[hybrid DFT (HSE06)] Au2AsPS8 in #5: calculated band gap = 1.58 eV
[DFT (PBEsol)] SnPbGe2Si2 in P-1: energy of formation = 0.17 eV/atom
[hybrid DFT (HSE06)] Y2Sc2AlN5 in #71: energy of formation = -1.68 eV/atom
[DFT (r2SCAN)] SiGe7 in #115, uniaxial [110] strain of -1%: calculated smallest direct gap = 0.742 eV
[evGW0@r²SCAN] SiSn in #186: calculated band gap = 0.97 eV
[evGW0@r²SCAN] Bi4SeTe5 in #12: calculated band gap = 0.66 eV
[DFT (PBEsol)] Ga3Al2N2As3 in I-4m2: volume = 17.2 Å³/atom
[SevenNet-0 (machine-learned potential)] In3NPAs in #156: volume = 23.7 Å³/atom
[hybrid DFT (HSE06)] TiTaMnNi in #216: calculated band gap = 0.00 eV
[DFT (PBEsol)] GeSi3 in Cmcm: volume = 20.6 Å³/atom
[DFT (LDA)] AgSn in #63: density of states within about 0.2 eV of the Fermi level = 0.379 states/eV per atom, mean Fermi velocity = 10.00 10⁵ m/s
[DFT (PBEsol)] PbGeTeO6 in #149: calculated band gap = 2.00 eV
[DFT (PBEsol)] SrO2 in #63, -3% [100] uniaxial strain, lateral dimensions fixed: lowest optical phonon at the zone centre (negative if imaginary) = 95.08 cm⁻¹, mean electronic relative permittivity = 2.906, long-wavelength refractive index (mean over directions) = 1.705
[DFT (r2SCAN)] MgScZr2C in #123: volume = 19.4 Å³/atom
[DFT (PBEsol)] TiV2Cu in #216: bulk modulus = 170 GPa
[DFT (PBEsol)] AgIrS2 in #166: elastic constant C13 = 84.90 GPa, elastic constant C33 = 261.3 GPa, elastic constant C44 = 11.34 GPa, Poisson's ratio (Hill average) = 0.383
[hybrid DFT (HSE06)] Ag4H3F in I4/mmm: energy of formation = -0.01 eV/atom
[DFT (r2SCAN)] Ca2La4Sn2PN in #139: density of states within about 0.2 eV of the Fermi level = 0.553 states/eV per atom
[DFT (r2SCAN)] IrPtSn4 in #123, (001) biaxial strain, ε = -1.6% (remark: without LO-TO splitting): top optical phonon = 183 cm-1
[DFT (r2SCAN)] CsRbAs2F8 in #5: mean electronic relative permittivity = 2.123, long-wavelength refractive index (mean over directions) = 1.457
[DFT (r2SCAN)] MoCoRh5Pb in #47: calculated band gap = 0.00 eV
[DFT (PBEsol)] BaLaZnIn3 in #156: volume = 28.6 Å³/atom
[DFT (LDA)] KPbIrH6 in P3m1: hole mass (harmonic mean over directions) = 1.370 m_e
[r²SCAN+rVV10] SrPtZn in P4/nmm: calculated band gap = 0.00 eV
[DFT (PBEsol)] SnGeSTe in #160, (0001) biaxial strain, ε = +0.8%: energy relative to the unstrained cell = 0.821 meV/atom, mean in-plane stress, positive in tension = 0.708 GPa
[DFT (PBEsol)] Ca2AgAu in Amm2: phonon-limited resistivity at 300 K = 13.4 μΩ cm
[r²SCAN+rVV10] Mg2Rh in #12: volume = 16.7 Å³/atom
[hybrid DFT (HSE06)] Zn2SSe in R3m: calculated band gap = 2.63 eV
[DFT (r2SCAN)] MgGa2Se3Te in P1, -0.75% uniaxial strain along [010]: volume = 27.3 Å³/atom
[DFT (r2SCAN)] tetragonal YC2 in #139, (001) biaxial strain, ε = +1%: calculated band gap = 0.00 eV; vs measured: unstrained YC2 (I4/mmm): band gap = 0 eV (a metal, no gap)
[DFT (LDA)] L21 ZrRu2Sn: density of states within about 0.2 eV of the Fermi level = 0.120 states/eV per atom
[TASK] Sc2InAl2N5 in #166, at 8 GPa: calculated smallest direct gap = 2.523 eV